DFT results

crystal & space group & case & method & remark & result & measured \\
\hline
body-centered cubic V & - & bismuth on a lattice site, substituted fraction x = 1/32 & r2SCAN+D3(BJ)-ATM+SOC & - & density of states within about 0.4 eV of the Fermi energy 1.373 states/eV per atom & - \\
Sc6Ga2N & Fm-3m & (111) surface, 20.1 Å film & DFT-HSE06 & - & calculated band gap 0.00 eV & - \\
KAgC$_{2}$ & #123 & (110) face, film 14.9 angstroms in thickness & DFT-r2SCAN & - & calculated band gap 2.58 eV & - \\
La$_{3}$SeO$_{3}$ & #148 & - & GW (G₀W₀@HSE06) & - & calculated band gap 1.28 eV & - \\
Sr$_{2}$ScO$_{3}$F & #129 & neutral fluorine monovacancy, 28-atom supercell & DD-RSH-CAM & - & calculated maximum gap around the Fermi energy 2.944 eV; calculated HOMO-LUMO gap 2.023 eV; total spin moment per cell 1 μB; largest local spin magnetic moment μ$_{spin}$ 0.032 μB & undoped Sr2ScO3F (K2MgF4-type layered perovskite, I4/mmm): band gap 5.38 eV (powder, diffuse reflectance spectroscopy) \\
ordered Si$_{0.5}$Ge$_{0.5}$ & #146 & neutral germanium monovacancy (site 3 of 4), 48-atom supercell & DFT-HSE06 & doubtful & total spin moment per cell 0.250 μB; largest local spin magnetic moment μ$_{spin}$ 0.031 μB & - \\
V$_{2}$ZnN & #166 & neutral zinc monovacancy, 28-atom simulation cell, with respect to the elemental phases & DFT-PBEsol & - & ΔE$_{f}$ 2.07 eV & - \\
Nb$_{4}$W$_{3}$ & #166 & (0001) face, film 19.4 angstroms in thickness & optB86b-vdW & - & electron work function 4.29 eV & - \\
(0 0 1)-oriented SrRbCl₃ surface & Pnma, orthorhombic & 11.4 Å thick film & DFT-HSE06 & - & calculated direct gap E$_{g}$,dir 5.880 eV & - \\
AgNCO & #11 & bismuth at the carbon position, substituted fraction x = 1/8 & DFT-HSE06 & - & calculated HOMO-LUMO gap 1.945 eV; total spin moment per cell 1 μB; largest local spin magnetic moment μ$_{spin}$ 0.680 μB & - \\
Zn$_{2}$SiO$_{4}$-II & - & lead at the zinc position, substituted fraction x = 1/8 & DFT-PBEsol & - & calculated maximum gap around the Fermi energy 2.236 eV; calculated HOMO-LUMO gap 2.236 eV & undoped Zn2SiO4 (willemite, R-3): band gap 5.4 eV \\
ZrSnS3Se & Cm & sheet, 2 layers & r2SCAN+D3(BJ) & doubtful & conduction band minimum below the vacuum level 6.16 eV & - \\
CsRbTe & #216 & neutral cesium monovacancy, 24-atom supercell & optB88-vdW & - & total spin moment per cell 0.912 μB; largest local spin magnetic moment μ$_{spin}$ 0.125 μB & - \\
Ti$_{2}$O$_{3}$ & - & (11-20) film, approximately 8 Å thick, with S on the outermost O sites & DFT (LDA) & - & electron work function 5.15 eV & - \\
Ir$_{3}$Ni & #47 & - & r2SCAN+SOC & - & density of states within about 0.4 eV of the Fermi energy 1.103 states/eV per atom & - \\
ZnBi2F12 & P-1 & sheet, 2 layers & rVV10 & - & conduction band minimum below the vacuum level 8.61 eV & - \\
ScPd2Sn & P63/mmc & - & DFT-PBEsol & without LO-TO splitting & ω$_{max}$(Γ) 213 1/cm & - \\
La$_{9}$In$_{3}$N$_{2}$ & #164 & carbon at the nitrogen position, substituted fraction x = 1/4 & r2SCAN+D4 & - & density of states within about 0.4 eV of the Fermi energy 0.788 states/eV per atom & - \\
In2Ga2P3As & Amm2 & Ti substituting for In, 1 in 8 & DFT-HSE06 & doubtful: it includes the strain energy of another functional's geometry & substitution energy E$_{sub}$ -0.38 eV & - \\
SrTcO3 & C2/m & (100) surface, 6.1 Å film & BLYP & - & ionisation energy 3.00 eV & - \\
CuAuB$_{2}$S$_{4}$ & #1 & - & DFT-r2SCAN & - & average nearest-neighbor distance around Au (CN = 5) 2.428 Å & - \\
CdSn4Te5 & I4/mmm & neutral Cd-on-Te antisite (next to 4 Cd and 2 Sn), 50-atom cell & MS-B86bl & - & density of states within about 0.4 eV of the Fermi energy 0.210 states/eV per atom & - \\
InGaTeS & #46 & - & DFT-PBEsol & - & ω$_{max}$(Γ) of the simulation cell 348.1 1/cm & - \\
monoclinic MgWO$_{4}$ & - & manganese at the tungsten position, substituted fraction x = 1/4 & DFT-r2SCAN & - & a-axis lattice constant 4.665 Å; b 5.636 Å; length of lattice vector c 4.873 Å; avg. dopant–NN distance (6 neighbors) 1.855 Å; change in average atomic volume -2.304 % & - \\
KScSeTe & R3m & (11-20) surface, 8.2 Å film & DFT-HSE06 & - & calculated direct gap E$_{g}$,dir 2.410 eV & - \\
PdAuAl4 & P4/mmm & - & DFT-HSE06 & - & density of states within about 0.2 eV of the Fermi energy 0.299 states/eV per atom & - \\
ordered CdS$_{0.6}$Se$_{0.4}$ & #5 & - & DFT-HSE06 & - & a-axis lattice constant 13.38 Å; b 5.989 Å; length of lattice vector c 9.463 Å & - \\
Zn2BiSbN4 & Pmn21 & - & mBJ & - & hole effective mass m$_{h}$* harmonically averaged over directions 0.838 mₑ & - \\
SrAu$_{2}$SiSe$_{4}$ & #23 & (100) face, film 6.6 angstroms in thickness & HISS & - & calculated band gap 3.64 eV & - \\
Ca3STe2 & P63/mmc & (10-10) surface, 3.7 Å film & PET-OMat-S (machine-learned potential) & - & specific surface energy 0.58 J m⁻² & - \\
MnAlSi & #107 & (110) face, film 10.6 angstroms in thickness & rVV10 & - & largest local spin magnetic moment μ$_{spin}$ 1.888 μB & - \\
YbHg$_{2}$ & #191 & (11$\bar{2}$0) face, film 9.7 angstroms in thickness & DFT-r2SCAN & doubtful & density of states within about 0.2 eV of the Fermi energy 1.301 states/eV per atom & - \\